{"formula": "Si5C3", "sg": "Pm", "case": "neutral C vacancy (site 2 of 3), 32-atom cell", "xc": "GFN1-xTB (tight binding)", "density of electronic states g(E) within roughly 0.4 eV on either side of the Fermi level [states/eV per atom]": 0.099}
{"formula": "ZrTi4N5", "sg": "R-3m, rhombohedral", "case": "substitutional boron impurity at the nitrogen site (site 1 of 3), x_B = 20%", "xc": "LDA (VWN)", "density of electronic states g(E) within roughly 0.4 eV on either side of the Fermi level [states/eV per atom]": 0.375}
{"formula": "SnPtSSe3", "sg": "P3m1", "case": "As substituting for Se (site 1 of 3), 1 in 12", "xc": "PBE+D3(BJ)", "density of electronic states g(E) within roughly 0.4 eV on either side of the Fermi level [states/eV per atom]": 0.254}
{"formula": "LaPt2Si2", "sg": "I4/mmm, tetragonal", "case": "neutral lanthanum self-interstitial, 25 atoms/cell", "xc": "DFT-PBEsol", "density of electronic states g(E) within roughly 0.4 eV on either side of the Fermi level [states/eV per atom]": 0.361}
{"formula": "L12 Pd3Pt", "xc": "DFT-PBE", "remark": "doubtful", "density of electronic states g(E) within roughly 0.4 eV on either side of the Fermi level [states/eV per atom]": 1.606}
{"formula": "Ta5WNb2C6", "sg": "Pm, monoclinic", "xc": "DFT-PBE", "density of electronic states g(E) within roughly 0.4 eV on either side of the Fermi level [states/eV per atom]": 0.324, "alloy formation enthalpy from the R3m parent compounds Ta3NbC3 and W3NbC3 [meV per atom]": 22.00}
{"formula": "Nb4AsP3", "sg": "C2, monoclinic", "case": "substitutional oxygen impurity at the phosphorus site (site 2 of 2), x_O = 16.7%", "xc": "DFT-PBEsol", "density of electronic states g(E) within roughly 0.4 eV on either side of the Fermi level [states/eV per atom]": 0.342}
{"formula": "Si4Ge3C", "sg": "P-43m", "case": "Al substituting for Si, 25% Al", "xc": "GFN1-xTB (tight binding)", "density of electronic states g(E) within roughly 0.4 eV on either side of the Fermi level [states/eV per atom]": 0.388}
{"formula": "fluorite-type CoSi2", "sg": "Fm-3m", "case": "Sn substituting for Si, 1 in 16", "xc": "DFT-PBE", "density of electronic states g(E) within roughly 0.4 eV on either side of the Fermi level [states/eV per atom]": 0.350}
{"formula": "Li2Si", "sg": "R-3m, rhombohedral", "xc": "DFT-PBEsol", "density of electronic states g(E) within roughly 0.4 eV on either side of the Fermi level [states/eV per atom]": 0.181}
{"formula": "TiCu", "sg": "Amm2", "case": "Zr substituting for Ti (site 3 of 3), 8.33% Zr", "xc": "DFT-PBE", "density of electronic states g(E) within roughly 0.4 eV on either side of the Fermi level [states/eV per atom]": 1.000}
{"formula": "cadmium germanium diarsenide (CdGeAs2)", "sg": "Amm2, orthorhombic", "case": "substitutional indium impurity at the germanium site (site 1 of 2), x_In = 25%", "xc": "revPBE+D3(BJ)", "remark": "doubtful: the average over energy may be far from the value at the Fermi level itself, and can even change the other way", "density of electronic states g(E) within roughly 0.4 eV on either side of the Fermi level [states/eV per atom]": 0.249}
{"formula": "Ti2TaNbRu4", "sg": "P4/mmm, tetragonal", "case": "substitutional hafnium impurity at the titanium site (site 1 of 2), x_Hf = 25%", "xc": "rSCAN", "remark": "doubtful", "density of electronic states g(E) within roughly 0.4 eV on either side of the Fermi level [states/eV per atom]": 0.778}
{"formula": "Heusler CuAuZn2", "sg": "Fm-3m, cubic", "xc": "RPBE", "density of electronic states g(E) within roughly 0.4 eV on either side of the Fermi level [states/eV per atom]": 0.251}
{"formula": "ZrSnS2Se2", "sg": "P2/m, monoclinic", "case": "substitutional chlorine impurity at the selenium site, 25% Cl-doped, at a (100) biaxial strain of +3% (ordered structure's axes)", "xc": "PBE+D3(BJ)", "density of electronic states g(E) within roughly 0.4 eV on either side of the Fermi level [states/eV per atom]": 0.205}
{"formula": "HfTiW2O8", "sg": "P1, triclinic", "xc": "DFT-PBE", "density of electronic states g(E) within roughly 0.4 eV on either side of the Fermi level [states/eV per atom]": 0.423}
{"formula": "TiNbMn4", "sg": "P6_3mc, hexagonal", "xc": "rSCAN", "density of electronic states g(E) within roughly 0.4 eV on either side of the Fermi level [states/eV per atom]": 1.266}
{"formula": "PtPd5Si3", "sg": "Cm, monoclinic", "case": "neutral palladium vacancy (site 3 of 3), 27 atoms/cell", "xc": "RPBE", "density of electronic states g(E) within roughly 0.4 eV on either side of the Fermi level [states/eV per atom]": 0.213}
{"formula": "Hf2ZrTaO8", "sg": "Amm2, orthorhombic", "case": "neutral oxygen vacancy (site 2 of 6), 24 atoms/cell", "xc": "DFT-PBEsol", "remark": "doubtful", "density of electronic states g(E) within roughly 0.4 eV on either side of the Fermi level [states/eV per atom]": 0.181}
{"formula": "TaNbN2", "sg": "P-6, hexagonal", "case": "substitutional oxygen impurity at the nitrogen site, site fraction 1/18", "xc": "DFT-PBEsol", "density of electronic states g(E) within roughly 0.4 eV on either side of the Fermi level [states/eV per atom]": 0.167}
{"formula": "NbSi6C7", "sg": "R3m, rhombohedral", "case": "substitutional phosphorus impurity at the silicon site (site 5 of 6), x_P = 16.7%", "xc": "DFT (r2SCAN)", "density of electronic states g(E) within roughly 0.4 eV on either side of the Fermi level [states/eV per atom]": 0.190}
{"formula": "Ta4NbC5", "sg": "C2/m, monoclinic", "xc": "DFT-PBEsol", "density of electronic states g(E) within roughly 0.4 eV on either side of the Fermi level [states/eV per atom]": 0.322}
{"formula": "cattierite (cobalt disulphide)", "xc": "DFT-PBEsol", "density of electronic states g(E) within roughly 0.4 eV on either side of the Fermi level [states/eV per atom]": 0.576, "spin polarisation near the Fermi level [%]": 23.23, "largest atomic spin magnetic moment [Bohr magnetons]": 0.705, "experiment": "ordered moment 0.9 μB (pyrite, for Co, 2 K)"}
{"formula": "A7 elemental phosphorus", "sg": "R-3m, rhombohedral", "xc": "r2SCAN+rVV10", "density of electronic states g(E) within roughly 0.4 eV on either side of the Fermi level [states/eV per atom]": 0.187}
{"formula": "MgGa2P2", "sg": "P6_3/mmc, hexagonal", "case": "substitutional yttrium impurity at the magnesium site, x_Y = 25%", "xc": "rSCAN", "density of electronic states g(E) within roughly 0.4 eV on either side of the Fermi level [states/eV per atom]": 0.135}
{"formula": "face-centered cubic elemental silver", "case": "neutral interstitial nitrogen atom, 27 atoms/cell", "xc": "rev-vdW-DF2", "remark": "doubtful", "density of electronic states g(E) within roughly 0.4 eV on either side of the Fermi level [states/eV per atom]": 0.326}
{"formula": "In", "sg": "Im-3m", "xc": "r2SCAN+SOC", "remark": "doubtful", "density of electronic states g(E) within roughly 0.4 eV on either side of the Fermi level [states/eV per atom]": 0.523}
{"formula": "1T-platinum(IV) selenide", "case": "substitutional sulfur impurity at the selenium site, site fraction 1/18", "xc": "optB88-vdW", "density of electronic states g(E) within roughly 0.4 eV on either side of the Fermi level [states/eV per atom]": 0.242}
{"formula": "ZrNb3B8", "sg": "P6/mmm, hexagonal", "xc": "DFT (r2SCAN)", "density of electronic states g(E) within roughly 0.4 eV on either side of the Fermi level [states/eV per atom]": 0.290}
{"formula": "InAlNSb", "sg": "R3m, rhombohedral", "case": "neutral aluminum-on-antimony antisite defect, 28 atoms/cell", "xc": "DFT-PBEsol", "remark": "doubtful", "density of electronic states g(E) within roughly 0.4 eV on either side of the Fermi level [states/eV per atom]": 0.211}
{"formula": "Ta2Mo2CN3", "sg": "P3m1, trigonal", "case": "neutral molybdenum vacancy (site 2 of 2), 32 atoms/cell", "xc": "DFT-PBEsol", "density of electronic states g(E) within roughly 0.4 eV on either side of the Fermi level [states/eV per atom]": 0.383}
{"formula": "ZrTa4C5", "sg": "R-3m, rhombohedral", "case": "substitutional hafnium impurity at the zirconium site, site fraction 1/4", "xc": "DFT-PBEsol", "remark": "doubtful", "density of electronic states g(E) within roughly 0.4 eV on either side of the Fermi level [states/eV per atom]": 0.269}